Within LDA, a (110)-oriented tetragonal Fe₂MoTi surface [P4/mmm, tetragonal] (slab thickness = 8.3 Å) is found to have a theoretical VBM–CBM gap of 0.00 eV.

BiSbSe2Te [R3m] was studied in TPSS, where its theoretical VBM–CBM gap equals 0.41 eV. When BiSbSe2Te (tetradymite solid solution, R-3m) is measured, the band gap is 0.3 eV (77 K, scanning tunneling spectroscopy).

Within r2SCAN, a (110)-oriented zinc-blende CdSe surface [F4̄3m, cubic] (slab thickness = 10.9 Å) is found to have a theoretical VBM–CBM gap of 1.64 eV. Experimentally, bulk CdSe (zincblende, F-43m) has a band gap of 1.67 eV.

monoclinic ordered Sn₀.₂₅Ge₀.₇₅Se [Pm, monoclinic] was studied in PBE0@PBE, where its theoretical VBM–CBM gap equals 1.62 eV.

Within HSE06@PBE, a (101̄0)-oriented hexagonal CdCsBr₃ surface [P6₃/mmc, hexagonal] (slab thickness = 20.5 Å) is found to have a theoretical VBM–CBM gap of 4.06 eV. When bulk CdCsBr3 (P63/mmc) is measured, the optical gap is 4.1 eV (experimental value quoted from earlier work).

Within PBE, cubic CdMgSc₆C₂ [Fm3̄m, cubic] is found to have a theoretical VBM–CBM gap of 0.00 eV.

Within PBE0@PBE, the (010) surface of Ta2O5 [Cmmm] (19.7 Å film) is found to have a theoretical VBM–CBM gap of 3.44 eV. Measurements on bulk Ta2O5 (Amm2) find a band gap of 4.0 eV (powder, diffuse reflectance).

A (110) slab of tiemannite (HgSe) (slab thickness = 8.7 Å) was studied in LDA, where its theoretical VBM–CBM gap equals 0.54 eV. As measured, bulk HgSe (F-43m) has a band gap of 0.0 eV (zero-gap material).

The (111) surface of La2MnGa6 [Fm-3m] (5.1 Å film) was studied in PBEsol, where its theoretical VBM–CBM gap equals 0.00 eV.

Within PBE, a (112̄0)-oriented trigonal Sn₂SiGe₃ surface [P3m1, trigonal] (H-terminated 8.4 Å slab) is found to have a theoretical VBM–CBM gap of 0.93 eV.

Within HSE06@PBE, tetragonal SnMg₂SiP₄ [I4̄, tetragonal] is found to have a theoretical VBM–CBM gap of 2.35 eV.

Within PBEsol, a (112̄0)-oriented hexagonal PtRu surface [P6̄m2, hexagonal] (slab thickness = 9.6 Å) is found to have a theoretical VBM–CBM gap of 0.00 eV.

Within PBE0@PBE, a (112̄0)-oriented trigonal AlGaIn₂N₄ surface [P3m1, trigonal] (slab thickness = 8.4 Å) is found to have a theoretical VBM–CBM gap of 2.46 eV.

A nanosheet of monoclinic PtSn₂S₄Se₂ [C2/m, monoclinic] (2 monolayers) was studied in PBE+D3(BJ), where its theoretical VBM–CBM gap equals 0.96 eV.

Within HSE06, cubic ordered CdTe₀.₇₅Se₀.₂₅ [P4̄3m, cubic] is found to have a theoretical VBM–CBM gap of 1.30 eV.

Within LDA, the (001) surface of ScGaO3 [Pnma] (7.5 Å film) is found to have a theoretical VBM–CBM gap of 2.77 eV.

a (112̄0)-oriented hexagonal TiS surface [P6̄m2, hexagonal] (slab thickness = 8.2 Å) was studied in BLYP, where its theoretical VBM–CBM gap equals 0.00 eV.

A nanosheet of orthorhombic MoNbSe₄ [Pmma, orthorhombic] (2 monolayers) was studied in LDA, where its theoretical VBM–CBM gap equals 0.00 eV.

Within PBEsol, monoclinic Ge₂BiSbSe₅ [Cm, monoclinic] is found to have a theoretical VBM–CBM gap of 0.34 eV.

Within PBE, monoclinic Si₇Ge₂C₂Sn₃ [Cm, monoclinic] is found to have a theoretical VBM–CBM gap of 0.00 eV.

Within PBE, a (010)-oriented orthorhombic ordered Sn₀.₅Ge₀.₅ surface [Imm2, orthorhombic] (H-terminated 13.1 Å slab) (remark: doubtful: the gap is so narrow that the bands may be crossed or inverted) is found to have a theoretical VBM–CBM gap of 0.12 eV.

Within HSE06@PBE, a nanosheet of GaIn₅Se₃Te₂S is found to have a theoretical VBM–CBM gap of 2.42 eV.

Within RPBE, a (110)-oriented fluorite-type TiH₂ surface (slab thickness = 9.3 Å) is found to have a theoretical VBM–CBM gap of 0.00 eV. When bulk TiH2 (Fm-3m) is measured, the band gap is 0 eV (metallic, no gap).

A nanosheet of MoW₂TeS₂Se₃ was studied in HSE03, where its theoretical VBM–CBM gap equals 1.98 eV.

Within HSE06, a (112̄0)-oriented rhombohedral Al₂CTe surface [R3m, rhombohedral] (slab thickness = 3.6 Å) is found to have a theoretical VBM–CBM gap of 2.24 eV.

rhombohedral AlGaO₃ [R3̄, rhombohedral] was studied in GW (G₀W₀@PBE), where its theoretical VBM–CBM gap equals 5.90 eV. Experimentally, AlGaO3 (alloy, R-3c) has a band gap of 6.45 eV (film, XPS energy-loss onset).

A sheet of SnPtSe2S2 was studied in PBE0@PBE, where its theoretical VBM–CBM gap equals 2.16 eV.

a (110)-oriented full-Heusler AlNi₂Mn surface (slab thickness = 8.1 Å) was studied in PBEsol, where its theoretical VBM–CBM gap equals 0.00 eV.

a (100)-oriented orthorhombic NiK₂As₂ surface [Cmcm, orthorhombic] (slab thickness = 12.8 Å) was studied in LDA, where its theoretical VBM–CBM gap equals 0.00 eV.

a (010)-oriented monoclinic Al₄PAsSb₂ surface [Cm, monoclinic] (slab thickness = 6.2 Å) was studied in HSE06 (remark: doubtful: the step to a band edge, which was taken from another method's bands, may not hold here), where its theoretical VBM–CBM gap equals 0.74 eV.

A sheet of InS [P63/mmc] (1 layer) was studied in LDA, where its theoretical VBM–CBM gap equals 1.70 eV. Experiment gives bulk InS (Pnnm) a band gap of 1.9 eV (single crystal, 300 K, optical measurements).

Within r²SCAN+D3(BJ), the (110) surface of SnS2 [I-42d] (9.5 Å film) is found to have a theoretical VBM–CBM gap of 1.74 eV. When bulk SnS2 (P-3m1) is measured, the band gap is 2.2 eV (298 K, direct).